Calculated properties

Sn₂BiNaO₆ (P4mm), at 3 GPa; r2SCAN meta-GGA; volume per atom: 13.2 A^3/atom
Ni₅PdFeRe (P4/mmm); r²SCAN+rVV10; net magnetic moment μ: 0.79 μB per atom
thiospinel magnesium thiochromite, at 5 GPa; r²SCAN+rVV10; VRH Poisson's ratio: 0.376; isotropic aggregate VP: 6.713 km/s; shear sound speed (polycrystalline): 2.993 km/s; Debye temperature ΘD from the average sound velocity: 385.5 K
LaSb₅O₁₂ (R3̄m), +0.5% biaxial strain in the (0001) plane; DFT (PBEsol); volume per atom: 14.2 A^3/atom; vs observed: unstrained LaSb5O12 (R-3m): volume = 13.96 Å³/atom (293 K, diffraction)
ordered Ga₀.₅Al₀.₅N (Pmn2₁); GLLB-SC; hole effective mass (harmonic mean over directions): 0.659 m₀
ZrFe₂PbO₆ (R3); CHGNet 0.3.0 (machine-learned potential); second-order elastic constant C44: 28.59 GPa; VRH Poisson's ratio: 0.360; isotropic aggregate VP: 4.799 km/s; shear sound speed (polycrystalline): 2.245 km/s; Debye temperature ΘD from the average sound velocity: 323.3 K
LaNi4Cu2Al6 (Immm); DFT (PBE); unit-cell parameter a: 4.991 Å; length of lattice vector b: 8.550 Å; unit-cell edge length c: 8.819 Å
InP₃O₉ (indium metaphosphate) (Cc); DFT (PBE) (remark: doubtful); hole effective mass (harmonic mean over directions): 3.448 m₀
Pb2HfSnO6 (I4mm); DFT (PBEsol); minimum optical phonon frequency ω_min at the Γ point (imaginary modes negative): -84.08 cm-1; average ε∞: 5.980; static refractive index n(0) averaged over directions: 2.445; birefringence (ne − no): -0.069
trigonal GST-147, -1.2% biaxial strain in the (0001) plane; rVV10 (remark: without LO-TO splitting); maximum zone-center phonon frequency (no LO-TO splitting): 163 cm-1
ordered Hf₀.₂₅Ti₀.₇₅O₂ (Cm); DFT (PBEsol); unit-cell parameter a: 12.41 Å; length of lattice vector b: 3.794 Å; unit-cell edge length c: 6.636 Å; density: 4.994 g/cm^3; nearest-neighbor distance averaged over all atoms: 1.869 Å; cell angle beta (conventional cell): 106.6 degrees
AgGaS₂ (silver thiogallate) (I4̄2d), on the lattice of AgGaSe2; DFT (PBEsol); nearest-neighbor distance averaged over all atoms: 2.450 Å; average of the 4 shortest interatomic distances from the S site: 2.517 Å
c-boron phosphide, -3% uniaxial strain along [110]; CHGNet 0.3.0 (machine-learned potential); volume per atom: 11.6 A^3/atom; vs observed: unstrained BP (F-43m): volume = 11.68 Å³/atom (diffraction)
ordered HgSe₀.₅S₀.₅ (P4̄m2), -3.6% biaxial strain in the (100) plane, other dimensions held; rSCAN; calculated energy gap: 0.00 eV
PtNiSi2 (Pmc21), at 5 GPa; DFT (PBEsol); volume per atom: 13.0 A^3/atom
Ni2CuSn (Fm-3m); r2SCAN meta-GGA; electronic density of states at the Fermi level N(EF): 0.517 states/eV per atom; mean Fermi speed: 6.558 10⁵ m/s
CdZn4Te5 (I-4m2), -0.5% uniaxial strain along [001]; DFT-LDA; electron band mass: 0.08 m₀
PtO₂ (platinum(IV) oxide), free-standing 2D crystal, +1.6% biaxial strain in its plane; HSE06@PBE; calculated energy gap: 3.08 eV
Cr₂Rb₃CsF₁₂ (P4̄m2); r2SCAN meta-GGA; maximum atom-resolved spin moment: 1.950 μ_B
WNbCN (Pmma); DFT (PBE) (remark: doubtful: it includes the strain energy of another functional's geometry); heat of formation: -0.52 eV per atom
CuS (copper monosulfide) (Fm3̄m); DFT (PBEsol); heat of formation: -0.16 eV per atom; vs observed: CuS (P63/mmc): formation enthalpy = -0.26235 eV/atom (298 K)
ScTaO4 (Cmmm); r2SCAN meta-GGA (remark: doubtful); electron band mass: 0.86 m₀
GeO₂ (germania) (C2/m); SevenNet-l3i5 (machine-learned potential); volume per atom: 11.3 A^3/atom; vs observed: GeO2 (P42/mnm): volume = 9.20 Å³/atom (diffraction)
cubic perovskite lead metastannate, on the lattice of BaSnO3; PBE0@PBE; calculated min. direct gap: 4.434 eV; vs observed: unstrained PbSnO3 (Fd-3m): band gap = 2.8 eV (powder, UV-vis diffuse reflectance)